DFT results

With DFT-LDA, we obtain for Ga₂NAs (No. 115) a calculated band gap of 0.00 eV.

Calculations on ordered Mg₀.₅Cd₀.₅S₀.₅Se₀.₅ (No. 156) with M06-SX yield a calculated band gap of 2.33 eV.

Calculations on PbSnAg₂Br₆ (No. 8) (-1% biaxial strain in the (001) plane) with B1WC yield a calculated band gap of 3.46 eV.

With GW (G0W0@r²SCAN), we obtain for ordered NaIn₀.₅Al₀.₅Se₁.₅S₀.₅ (No. 1) a calculated band gap of 3.75 eV.

Calculations on Zn₂LaGe₂ (No. 12) with HSE06 hybrid DFT yield a calculated band gap of 0.00 eV.

Calculations on titanium nitride bromide (No. 166) (-3% uniaxial strain along [11-20]) with r²SCAN+rVV10 yield a calculated band gap of 0.74 eV.

With r2SCAN meta-GGA, we obtain for NaKCsAs (No. 164) (on the lattice of CsKNaP) a calculated band gap of 0.71 eV.

Calculations on Cu₃Mg₂S₄Te (No. 160) (-1.5% uniaxial strain along [0001]) with PBEsol+DMFT yield a calculated band gap of 0.00 eV.

With HSE12s, we obtain for GaAlSe₅ (No. 82) (at 1.5 GPa) a calculated band gap of 2.37 eV.

Calculations on Mo₂WS₂Se₄ (No. 8) (+1.2% uniaxial strain along [010]) with optB88-vdW yield a calculated band gap of 0.95 eV.

Calculations on Ni₃Ba₂ (No. 164) with HSE06 hybrid DFT yield a calculated band gap of 0.00 eV.

With r2SCAN meta-GGA, we obtain for beryllium sulphide (No. 136) (+3% biaxial strain in the (001) plane) a calculated band gap of 3.88 eV. As measured, unstrained BeS (F-43m) has a band gap of 5.5 eV.

Calculations on AlRu₃Mo₂ (No. 65) with HSE06 hybrid DFT yield a calculated band gap of 0.00 eV.

Calculations on NbSrNO₂ (No. 108) with HISS yield a calculated band gap of 3.50 eV. When NbSrNO2 (perovskite, I4/mcm) is measured, the band gap is 1.8 eV (powder, UV-vis diffuse reflectance spectroscopy).

Calculations on BiAuS₂ (No. 166) (-1.5% biaxial strain in the (0001) plane) with QSGW yield a calculated band gap of 1.77 eV.

Calculations on Ba2PbF6 (Immm) with HSE06 hybrid DFT yield a calculated band gap of 6.34 eV.

Calculations on Sn₂ZnPb₃S₆ (No. 12) with HSE06 hybrid DFT yield a calculated band gap of 0.86 eV.

With HSEsol, we obtain for Mg3BAsO3 (P63/mmc) a calculated band gap of 1.45 eV.

Calculations on ordered Ge₀.₈Sn₀.₂ (No. 160) with DFT (PBEsol) yield a calculated band gap of 0.00 eV.

With HSE06 hybrid DFT, we obtain for Ru₂BaSiP (No. 107) a calculated band gap of 0.00 eV.

With r2SCAN meta-GGA, we obtain for HgPd₃ (No. 139) (on the lattice of Pd3In) a calculated band gap of 0.00 eV.

Calculations on LaScO₃ (No. 15) with HSE06 hybrid DFT yield a calculated band gap of 5.72 eV. In the lab, LaScO3 (Pnma) shows a band gap of 6.0 eV (onset of optical conductivity).

Calculations on α-tetrafluoromethane (at 4 GPa) with HSE06+D3 yield a calculated band gap of 12.58 eV.

Calculations on Ta2SiGe3 (C2) with WC yield a calculated band gap of 0.00 eV. In the lab, TaGe1.5Si0.5 (alloy) shows a band gap of 0 eV (metallic, no gap).

Calculations on HgAgCsSe₂ (No. 119) with MS1 yield a calculated band gap of 0.48 eV.

With r²SCAN+D4, we obtain for Sr2Zn2O2SeTe (P3m1) a calculated band gap of 1.49 eV.

Calculations on ZnO (I4/m) with r2SCAN meta-GGA yield a calculated band gap of 1.52 eV. Experimentally, ZnO (hexagonal) has a band gap of 3.2 eV (300 K, direct).

Calculations on NbTaMoC₃ (No. 99) with HSE06 hybrid DFT yield a calculated band gap of 0.00 eV.

Calculations on TiHf₂N₂ (No. 160) with DFT (PBEsol) yield a calculated band gap of 0.00 eV.

With rVV10, we obtain for 1T-HfS2 (P-3m1) a calculated band gap of 0.98 eV. Measurements on it find a band gap of 1.96 eV (1T octahedral layered).

Calculations on Zn₂Au₂Ba₃As₄ (No. 164) (+3% uniaxial strain along [1-100], other dimensions held) with r²SCAN+D4 yield a calculated band gap of 0.00 eV.

Calculations on Li3NbSe3Te (R3m) with r2SCAN meta-GGA yield a calculated band gap of 2.27 eV.